Computed values

## Sc3Se2S2 in C2/m, +2% biaxial strain in the (001) plane
MACE-MPA-0 (machine-learned potential) results
energy difference ΔE with respect to the unstrained lattice: 7.025 meV per atom
⟨σ∥⟩ (tension positive): 2.514 GPa

## Ba₂LaRuO₆ in P1̄, biaxially strained by +1% in the (100) plane
DFT-r2SCAN results
remark: not the ground state
largest atomic spin magnetic moment: 1.825 Bohr magnetons
energy difference ΔE with respect to the unstrained lattice: 1.701 meV per atom
⟨σ∥⟩ (tension positive): 1.740 GPa
observed: unstrained Ba2LaRuO6 (P-1): ordered moment 1.96 μB (powder, for Ru, neutron diffraction)